Mo2W2S5Te3 in P3m1, trigonal, neutral missing tellurium atom (site 1 of 3), 48-atom cell, μi = μi(pure element)
functional: HSE06
remark: doubtful: it includes the strain energy of another functional's geometry
defect formation energy: 1.90 eV

2H delafossite silver aluminum oxide (10-10) surface, 12.5 Å thick
functional: HSE06
calculated smallest direct gap: 3.363 eV

WMoCo10Si8 in I4/mmm, tetragonal
functional: GGA-PBEsol
energy of formation: -0.47 eV per atom

InAuPd4 (100) surface in C2/m, monoclinic, 16.8 Å thick
functional: GGA-PBEsol
surface energy: 1.76 J/m²

TaRu2Fe in Fm-3m
functional: GGA-PBEsol
volume: 14.2 Å³ per atom

Ni3Co3GeSi5 in Pmm2, orthorhombic
functional: LDA
calculated band gap: 0.00 eV

MoSiC2 in R3m, rhombohedral
functional: GGA-PBEsol
bulk modulus: 224 GPa

Ti2WSi2 in P4/mbm, (100) surface, 9.7 Å film
functional: GGA-PBEsol
density of states within about 0.2 eV of the Fermi level: 0.746 states/eV per atom

LN (LiNbO3) in Pm, monoclinic, rhenium atom occupying a niobium lattice site, site fraction 1/6
functional: LDA
remark: doubtful: it includes the strain energy of another functional's geometry
substitution energy: 4.41 eV

fergusonite lanthanum niobate
functional: HSE06
calculated band gap: 5.49 eV
observed: optical gap 4.35 eV (from a fit that allows for excitons, at an unstated temperature, by diffuse reflectance, on a powder)

BeGaAlTe4 in I-4, neutral Al-on-Ga antisite, 35-atom cell, from the pure elements
functional: LDA
remark: doubtful: it includes the strain energy of another functional's geometry
defect formation energy: -0.30 eV

VGaO2, (11-20) film, about 8 Å thick (on the ordered crystal's own axes)
functional: LDA+U
density of states within about 0.2 eV of the Fermi level: 0.284 states/eV per atom

Sn2AuRh (11-20) surface in P-3m1, trigonal, 10.4 Å thick
functional: LDA
remark: doubtful: it includes the strain energy of another functional's geometry
surface energy: 1.23 J/m²

MgLiCl2Br (100) surface in P2_1/m, monoclinic, 12.5 Å thick
functional: r²SCAN
surface energy: 0.25 J/m²

ScAgGa in P63/mmc
functional: r²SCAN
lattice constant a: 4.454 Å
lattice constant c: 6.434 Å

As2O3 in C2, Pb substituting for As, 1 in 12
functional: HSE06+D3(BJ)
substitution energy: 2.06 eV

VCu2RbS4 in Ama2, orthorhombic, potassium atom occupying a rubidium lattice site, site fraction 1/4
functional: r2SCAN+SOC
substitution energy: 0.16 eV

perovskite NbCaO3 (001) surface, 10.9 Å thick
functional: BLYP
density of states within about 0.2 eV of the Fermi level: 0.351 states/eV per atom

Al2CuSe3I in Cm, monoclinic
functional: r²SCAN
shortest distance between two atoms: 2.391 Å

PdCrAs in P-62m, hexagonal
functional: LDA
density of states within about 0.4 eV of the Fermi level: 0.590 states/eV per atom
spin polarisation near the Fermi level: 14.83 %
largest spin moment on one atom: 2.581 μB

GaZn2AuSr in I4mm, tetragonal, neutral missing zinc atom, 25-atom host supercell
functional: GGA-PBEsol
density of states within about 0.4 eV of the Fermi level: 0.476 states/eV per atom

Ta2C in P-31m
functional: GGA-PBEsol
density of states within about 0.2 eV of the Fermi level: 0.359 states/eV per atom

InCu4Pd7 in P-1, triclinic
functional: r²SCAN
lattice constant a: 4.736 Å
lattice constant b: 5.446 Å
lattice constant c: 7.187 Å
density: 10.79 g/cm³
mean distance to the nearest neighbour: 2.633 Å
shortest distance between two atoms: 2.600 Å

Al4Ag2La3, (001) film, ca. 8 Å thick, in the ordered crystal's own setting
functional: GGA-PBEsol
lattice constant a: 4.681 Å
lattice constant b: 11.15 Å
mean distance to the nearest neighbour: 2.853 Å
height between the outermost atoms: 5.630 Å

HfVO4 in C2/m
functional: GGA-PBEsol
largest spin moment on one atom: 0.754 μB

Sn3TiS7Se in R3m, rhombohedral, bismuth atom occupying a tin lattice site, site fraction 1/6
functional: r²SCAN
lattice constant a: 7.499 Å
lattice constant c: 17.55 Å
mean distance from the doped site to its 6 nearest neighbours: 2.737 Å
change in volume per atom: 2.147 %

Cd2SrAs2 in P-3m1, trigonal
functional: GGA-PBEsol
calculated band gap: 0.19 eV

Ni2ZrSi2 in I4/mmm, tetragonal, gallium atom occupying a silicon lattice site, 25% Ga substitution
functional: LDA
density of states within about 0.4 eV of the Fermi level: 0.679 states/eV per atom

WNbTa2S8 in P-6m2, hexagonal, neutral hydrogen interstitial, 36-atom host supercell
functional: LDA
density of states within about 0.4 eV of the Fermi level: 0.436 states/eV per atom

germanium monotelluride (GeTe) in P2_12_12_1, orthorhombic, sheet, 1 ML
functional: LDA
calculated smallest direct gap: 1.361 eV

In4PAsSb2 in P3m1, (11-20) surface, 8.8 Å film
functional: HSE06
ionization potential: 5.23 eV

Ni3RuLa2 in R-3m, rhombohedral, yttrium atom occupying a lanthanum lattice site, site fraction 1/8
functional: vdW-DF-cx
density of states within about 0.4 eV of the Fermi level: 0.861 states/eV per atom